Computed values

Cu2 Mg2 S1 Se2 (space group R3m, #160) | GGA-PBEsol | PBEsol orientation-averaged coefficient of linear thermal expansion α at 300 K in the full quasiharmonic approximation: 21.9 10⁻⁶/K | PBEsol thermal expansion mode cancellation ratio −α_neg/α_pos at 300 K: 0.0 %
Li5Fe3O8 (space group C2/m) | r2SCAN+U (remark: the magnetic order is undecided) | largest local moment: 3.94 μB | magnetic polarization J: 0.25 T | min(E_non-FM) − EFM: -4 meV per magnetic atom
Cu₂MgS₂ (copper magnesium sulfide) (space group P3̄m1, #164) | HSE06 | computed Eg: 2.19 eV
Fe₈C (iron carbide) (space group I4/mmm, #139) | r²SCAN | net magnetization: 2.24 μ_B/atom
Au2O3 (space group Fdd2) | r²SCAN | theoretical density: 11.08 g/cm^3 | signed distance to the hull of all other phases (positive above): -51 meV atom⁻¹ | cohesion energy: 3.22 eV/atom; vs lab value: density 10.61 g/cm³
Ta-V-W-Al compound TaVW₄Al₂ (space group P4̄m2, #115) | r²SCAN | B0: 239 GPa
Cs₂TlBiBr₆ (cesium thallium bismuth bromide) (space group Fm3̄m, #225) | r²SCAN | net magnetization: 0.00 μ_B/atom
Co₄AlSi₃ (cobalt aluminum silicide) (space group R3, #146) | GGA-PBE | mean atomic volume: 11.2 A^3/atom
Cs₄Ra₂SnAs₄ (cesium radium tin arsenide) (space group Cc, #9) | r2SCAN+rVV10 | energy released on O₂ uptake: 7.09 eV per molecule | relative mass taken up as O₂ in the first step: 0.8 %
Ba₃GaSnH₅ (barium gallium tin hydride) (space group R3m, #160) | DD-RSH-CAM with spin-orbit coupling | computed Eg: 1.07 eV
MoCr2Si6 (space group I4/mmm), no spin | GGA-PBE | E_form: -0.40 eV/atom
Na₃MnO₄ (sodium manganese oxide) (space group Pmn2₁, #31) | r2SCAN+U (remark: the magnetic order is undecided) | largest local moment: 1.56 μB | magnetic polarization J: 0.20 T | min(E_non-FM) − EFM: 0.0 meV per magnetic atom
RaSiI6 (space group C2/c) | r2SCAN+rVV10 | mean atomic volume: 37.4 A^3/atom
Ge2 K1 Te2 (space group P3̄m1, #164) | r2SCAN+rVV10 | net magnetization: 0.00 μ_B/atom
FeMoO₃ (iron molybdenum oxide) (space group Pnma, #62), element: Mo | PBEsol+U+V | average linear-response Hubbard U: 4.67 eV | mean extended Hubbard parameter V for metal–ligand pairs (linear response): 1.12 eV | d-orbital contribution to the valence band maximum from PBEsol+U+V: 56 %
sodium triniobate (space group C2/c, #15) | GGA-PBEsol | mean atomic volume: 12.2 A^3/atom; vs lab value: NaNb3O8 (Pmmn): volume 14.05 Å³/atom (diffraction)
Zr₂TiI₆ (zirconium titanium iodide) (space group P1̄, #2) | r2SCAN+rVV10 | E_form: -0.93 eV/atom
CsTlTe2 (space group I-4m2) | r2SCAN+rVV10 | G-modulus: 11 GPa | Young's modulus (Y): 29 GPa
MgTlBi (space group Pnma) | r2SCAN+rVV10 | B0: 35 GPa
MnFeIn₂O₆ (manganese iron indium oxide) (space group P6̄m2, #187) | r2SCAN+U | theoretical density: 6.18 g/cm^3 | signed distance to the hull of all other phases (positive above): 10 meV atom⁻¹
Cs3MgBr4Cl (space group I4/mcm) | r²SCAN | mean atomic volume: 39.3 A^3/atom
Mg-Cd-Tl compound MgCd₂Tl (space group Fm3̄m, #225) | r²SCAN | computed Eg: 0.00 eV
KFeO₃ (potassium iron oxide) (space group Pm3̄m, #221) | r²SCAN | largest local moment: 2.86 μB | magnetic polarization J: 0.92 T | magnitude of the spin polarization at the Fermi level: 50 % | min(E_non-FM) − EFM: 144.3 meV per magnetic atom
Na₂CdS₂ (sodium cadmium sulfide) (space group P4̄m2, #115) | r²SCAN | mean atomic volume: 25.5 A^3/atom
Cu4BS3 (space group R-3) | HSE06 | computed Eg: 1.83 eV
lithium beryllium silicate (space group Pmn2₁, #31) | r²SCAN | G-modulus: 65.8 GPa | Young's modulus (Y): 166 GPa
Bi₂Al₂Cr₂O₉ (bismuth aluminum chromium oxide) (space group Pbam, #55) | r²SCAN | computed Eg: 1.20 eV
CaUO₃ (calcium uranium oxide) (space group Pnma, #62) | r2SCAN+rVV10 | theoretical density: 7.34 g/cm^3 | cohesion energy: 6.79 eV/atom; vs lab value: CaUO3 (perovskite type): density 7.57 g/cm³ (X-ray cell volume)
MoSi2N4 (space group P63/mmc) | r²SCAN | mean atomic volume: 10.4 A^3/atom
Fe9 O16 Si3 (space group C2, #5) | r²SCAN | net magnetization: 1.00 μ_B/atom
UTiO₅ (uranium titanium oxide) (space group P2₁, #4) | r2SCAN+rVV10 | mean atomic volume: 13.3 A^3/atom
ordered MnAs₀.₅P₀.₅ (space group Pmmn, #59) | r²SCAN | largest local moment: 3.42 μB | magnetic polarization J: 0.00 T | magnitude of the spin polarization at the Fermi level: 0.0 % | min(E_non-FM) − EFM: -11 meV per magnetic atom